{"compound": "NbFeIr2", "space_group": "P4/mmm", "method": "DFT (r2SCAN)", "computed band gap [eV]": 0.00}
{"compound": "Zr3O", "space_group": "P6_322, hexagonal", "system": "at 20 GPa", "method": "hybrid DFT (HSE06)", "computed band gap [eV]": 0.00}
{"compound": "B2 RhAl", "system": "-1% biaxial strain in the (110) plane", "method": "hybrid DFT (HSE06)", "computed band gap [eV]": 0.00}
{"compound": "alpha-TeO2", "system": "-1% uniaxial strain along [001]", "method": "DD-r2SCANH", "computed band gap [eV]": 4.68, "expt.": "unstrained TeO2 (P41212): band gap = 3.58 eV (powder, 295 K, diffuse reflectance)"}
{"compound": "tetrataenite (NiFe)", "system": "+2.25% shear strain between [001] and [110]", "method": "PBEsol+DMFT", "computed band gap [eV]": 0.00}
{"compound": "Sc5Ag4Zn", "space_group": "P4/mmm, tetragonal", "system": "-1.5% uniaxial strain along [110]", "method": "r2SCAN+SOC", "computed band gap [eV]": 0.00}
{"compound": "SiCl2F3I", "space_group": "Cmce, orthorhombic", "method": "GW (G0W0@PBEsol)", "computed band gap [eV]": 4.93}
{"compound": "Ba4N4ClF", "space_group": "C2", "method": "hybrid DFT (HSE06)", "computed band gap [eV]": 0.00}
{"compound": "Ta2Nb2VC5", "space_group": "R3m, rhombohedral", "system": "-0.75% biaxial strain in the (0001) plane", "method": "DFT-PBEsol", "computed band gap [eV]": 0.00}
{"compound": "SrTaNO2", "space_group": "Ima2, orthorhombic", "method": "GW (G0W0@PBEsol)", "computed band gap [eV]": 1.76, "expt.": "SrTaNO2 (I4/mcm): band gap = 2.1 eV"}
{"compound": "SrCo4P3", "space_group": "P4/mmm, tetragonal", "system": "on the lattice of SrRh4P3", "method": "DFT-PBEsol", "computed band gap [eV]": 0.00}
{"compound": "VCrPt6", "space_group": "P4/mmm, tetragonal", "system": "-1.5% biaxial strain in the (001) plane", "method": "hybrid DFT (HSE06)", "computed band gap [eV]": 0.00}
{"compound": "V3Si2C2N3", "space_group": "R3m, rhombohedral", "method": "N12", "computed band gap [eV]": 0.00}
{"compound": "BeHgGe2P4", "space_group": "I-4, tetragonal", "method": "DFT (r2SCAN)", "computed band gap [eV]": 1.14}
{"compound": "cubic perovskite PbSnO3", "space_group": "Pm-3m", "method": "hybrid DFT (HSE06)", "computed band gap [eV]": 2.54, "expt.": "PbSnO3 (Fd-3m): band gap = 2.8 eV (powder, UV-vis diffuse reflectance)"}
{"compound": "Mg3YTe4", "space_group": "Cmmm, orthorhombic", "method": "OFR2", "computed band gap [eV]": 0.00}